Calculated properties

crystal & symmetry & case & functional & remark & result & lab value \\
\hline
willemite-II Si3N4 & - & Al substitutional on Si, Al doping level: 8.33% & DFT-LDA & - & calculated maximum bandgap in the neighbourhood of the Fermi energy 3.849 eV; calculated energy of the lowest unoccupied state relative to the highest occupied state 0.000 eV & undoped Si3N4 (amorphous): band gap = 5.0 eV (298 K) \\
tetragonal BaSrZrTiO6 & I-4, no. 82 & - & DFT (PBEsol) & - & calculated maximum bandgap in the neighbourhood of the Fermi energy 2.475 eV; calculated energy of the lowest unoccupied state relative to the highest occupied state 2.475 eV & - \\
orthorhombic Sn3GeO8 & Immm, no. 71 & Ga substitutional on Sn (site 2 of 2), 1 of 6 replaced & HSEsol & - & calculated maximum bandgap in the neighbourhood of the Fermi energy 1.677 eV; calculated energy of the lowest unoccupied state relative to the highest occupied state 0.000 eV; total spin magnetic moment of the cell 0.988 μ_B; maximum local spin moment 0.146 μ_B & - \\
rhombohedral Al2TeSe & R3m, no. 160 & neutral Te monovacancy, supercell size: 28 atoms & PBEsol+D3 & - & calculated maximum bandgap in the neighbourhood of the Fermi energy 0.722 eV; calculated energy of the lowest unoccupied state relative to the highest occupied state 0.722 eV & - \\
trigonal B3As2Sb & P3m1, no. 156 & Te substitutional on As (site 1 of 2), 1 of 8 replaced & PBEsol+D3(BJ) & - & calculated maximum bandgap in the neighbourhood of the Fermi energy 0.695 eV; calculated energy of the lowest unoccupied state relative to the highest occupied state 0.000 eV & - \\
CsYCdSe3 & Cmcm & - & HSE06@PBE & - & calculated maximum bandgap in the neighbourhood of the Fermi energy 3.121 eV; calculated energy of the lowest unoccupied state relative to the highest occupied state 3.121 eV & optical gap = 2.54 eV (for light along the 11.1 Å axis, at an unstated temperature, by optical absorption, on a single crystal) \\
orthorhombic LaAlO3 & Imma, no. 74 & - & HSE06@PBE & - & calculated maximum bandgap in the neighbourhood of the Fermi energy 5.598 eV; calculated energy of the lowest unoccupied state relative to the highest occupied state 5.598 eV & LaAlO3 (perovskite): band gap = 5.6 eV (d-state bandgap) \\
monoclinic In4Te5S & Cm, no. 8 & neutral Te monovacancy (site 2 of 3), supercell size: 30 atoms & HSE06@PBE & - & calculated maximum bandgap in the neighbourhood of the Fermi energy 1.228 eV; calculated energy of the lowest unoccupied state relative to the highest occupied state 1.228 eV & - \\
rhombohedral BaSrTi2O6 & R3m, no. 160 & Bi substitutional on Ti (site 2 of 2), Bi doping level: 12.5% & DFT (PBEsol) & - & calculated maximum bandgap in the neighbourhood of the Fermi energy 0.816 eV; calculated energy of the lowest unoccupied state relative to the highest occupied state 0.000 eV & Ba0.5Sr0.5TiO3 (alloy, Pm-3m): optical gap = 3.2 eV (film, spin-coated at 8000 rpm on Si(100), annealed 850 C, reflectance Tauc plot) \\
novgorodovaite (CaCH2O3Cl) & - & Mg substitutional on Ca, 1 of 4 replaced & vdW-DF-cx & - & calculated maximum bandgap in the neighbourhood of the Fermi energy 3.376 eV; calculated energy of the lowest unoccupied state relative to the highest occupied state 3.376 eV & - \\
rhombohedral InAlAs2 & R3m, no. 160 & neutral Al monovacancy (site 1 of 2), supercell size: 32 atoms & DFT (PBE) & - & calculated maximum bandgap in the neighbourhood of the Fermi energy 0.485 eV; calculated energy of the lowest unoccupied state relative to the highest occupied state 0.000 eV & - \\
Ge5Si3 & Cm & Al substituting for Si (site 3 of 3), 1 in 12 & DFT-LDA & - & calculated maximum bandgap in the neighbourhood of the Fermi energy 0.446 eV; calculated energy of the lowest unoccupied state relative to the highest occupied state 0.000 eV & - \\
rhombohedral GaS & R-3m, no. 166 & Cl substitutional on S, (0001)-oriented, in-plane biaxial strain of +2.4%, 1 of 32 sites doped & PBE+D3(BJ) & - & calculated maximum bandgap in the neighbourhood of the Fermi energy 0.799 eV; calculated energy of the lowest unoccupied state relative to the highest occupied state 0.000 eV & GaS (3-layer polytype, R-3m): band gap = 2.55 eV (film, room-temperature photoluminescence) \\
trigonal Cd2Zn2S3Se & P3m1, no. 156 & neutral Se monovacancy, supercell size: 32 atoms & DFT (PBEsol) & - & calculated maximum bandgap in the neighbourhood of the Fermi energy 1.318 eV; calculated energy of the lowest unoccupied state relative to the highest occupied state 1.318 eV & - \\
trigonal Mo2SSe3 & P3m1, no. 156 & W substitutional on Mo (next to 6 Se), 1 of 8 replaced & HSE06 hybrid DFT & - & calculated maximum bandgap in the neighbourhood of the Fermi energy 1.191 eV; calculated energy of the lowest unoccupied state relative to the highest occupied state 1.191 eV & - \\
Ba2TiPbO6 & P4mm & - & HSEsol & - & calculated maximum bandgap in the neighbourhood of the Fermi energy 2.367 eV; calculated energy of the lowest unoccupied state relative to the highest occupied state 2.367 eV & - \\
rhombohedral NiO & R-3m, no. 166 & Cr substitutional on Ni, 1 of 14 replaced & PBE+U & - & calculated maximum bandgap in the neighbourhood of the Fermi energy 2.546 eV; calculated energy of the lowest unoccupied state relative to the highest occupied state 0.000 eV & undoped NiO (R-3m): band gap = 4.0 eV (powder, O K-edge x-ray emission and absorption) \\
rhombohedral Zn2HfSnO6 & R3, no. 146 & Au substitutional on Zn (site 2 of 2), Au doping level: 25% & DFT (PBEsol) & doubtful & calculated maximum bandgap in the neighbourhood of the Fermi energy 1.236 eV & - \\
trigonal InGaPAs & P3m1, no. 156 & neutral Ga monovacancy, supercell size: 36 atoms & DFT (PBE) & - & calculated maximum bandgap in the neighbourhood of the Fermi energy 0.234 eV; calculated energy of the lowest unoccupied state relative to the highest occupied state 0.000 eV & - \\
K2GeAs2 & Ibam & - & revPBE+D3(BJ) & - & calculated maximum bandgap in the neighbourhood of the Fermi energy 0.961 eV; calculated energy of the lowest unoccupied state relative to the highest occupied state 0.961 eV & - \\
orthorhombic LiCl & Immm, no. 71 & neutral native Cl interstitial, 32-atom simulation cell, +1.6% equibiaxial strain parallel to (110) & HSE06@PBE & - & calculated maximum bandgap in the neighbourhood of the Fermi energy 4.483 eV; calculated energy of the lowest unoccupied state relative to the highest occupied state 1.917 eV; total spin magnetic moment of the cell 1 μ_B; maximum local spin moment 0.211 μ_B & undoped LiCl (phase not stated): band gap = 9.4 eV (minimum gap) \\
tetragonal ZnO & I4/mmm, no. 139 & N substitutional on O, (001)-oriented, in-plane biaxial strain of -0.8%, 1 of 16 sites doped & DFT (PBEsol) & doubtful: the moment doesn't fit the electron count, so bands are partly filled on this k-mesh & calculated maximum bandgap in the neighbourhood of the Fermi energy 0.681 eV; calculated energy of the lowest unoccupied state relative to the highest occupied state 0.000 eV & undoped ZnO (phase not stated): band gap = 3.2 eV (probably optical gap) \\
rhombohedral InGaMgO4 & R3m, no. 160 & neutral native Ga interstitial, supercell size: 28 atoms & DFT-LDA & - & calculated maximum bandgap in the neighbourhood of the Fermi energy 1.451 eV; calculated energy of the lowest unoccupied state relative to the highest occupied state 0.000 eV & - \\
triclinic Sn4S7Se & P1, no. 1 & - & PBE+D3(BJ) & - & calculated maximum bandgap in the neighbourhood of the Fermi energy 1.051 eV; calculated energy of the lowest unoccupied state relative to the highest occupied state 1.051 eV & - \\
triclinic Sn2Ge5Si5 & P1, no. 1 & neutral Sn-on-Si antisite defect (site 1 of 5), supercell size: 36 atoms & LAK & - & calculated maximum bandgap in the neighbourhood of the Fermi energy 0.554 eV; calculated energy of the lowest unoccupied state relative to the highest occupied state 0.554 eV & - \\
monoclinic HfSnGe2O8 & C2, no. 5 & - & DFT (PBEsol) & doubtful: it relaxed to a cell whose proportions differ from the given one's by over 8% & calculated maximum bandgap in the neighbourhood of the Fermi energy 2.406 eV; calculated energy of the lowest unoccupied state relative to the highest occupied state 2.406 eV & - \\
vacancy-ordered double perovskite Rb2TeBr6 & - & - & HSE06@PBE & - & calculated maximum bandgap in the neighbourhood of the Fermi energy 2.661 eV; calculated energy of the lowest unoccupied state relative to the highest occupied state 2.661 eV & band gap = 2.19 eV (experimental optical value tabulated in a review) \\
monoclinic Ge3Sn3N8 & C2, no. 5 & neutral N monovacancy (site 3 of 4), supercell size: 28 atoms & r2SCAN meta-GGA & - & calculated maximum bandgap in the neighbourhood of the Fermi energy 0.476 eV; calculated energy of the lowest unoccupied state relative to the highest occupied state 0.068 eV & - \\
LuNbO4 & P2/c & - & HSE06@PBE & - & calculated maximum bandgap in the neighbourhood of the Fermi energy 5.470 eV; calculated energy of the lowest unoccupied state relative to the highest occupied state 5.470 eV & - \\
rhombohedral MgZnO2 & R-3m, no. 166 & neutral O monovacancy, -3% equibiaxial strain in (0001) ∥ cubic {111}, supercell size: 28 atoms & HSE06 hybrid DFT & - & calculated maximum bandgap in the neighbourhood of the Fermi energy 3.889 eV; calculated energy of the lowest unoccupied state relative to the highest occupied state 3.889 eV & Mg0.5Zn0.5O (alloy): band gap = 4.5 eV (film) \\
hexagonal Ba3S2Se & P-6m2, no. 187 & - & PBEsol+D3(BJ) & - & calculated maximum bandgap in the neighbourhood of the Fermi energy 2.115 eV; calculated energy of the lowest unoccupied state relative to the highest occupied state 2.115 eV & - \\
PbGeS3 & - & freestanding sheet & HSE06 hybrid DFT & - & calculated maximum bandgap in the neighbourhood of the Fermi energy 3.147 eV; calculated energy of the lowest unoccupied state relative to the highest occupied state 3.147 eV & - \\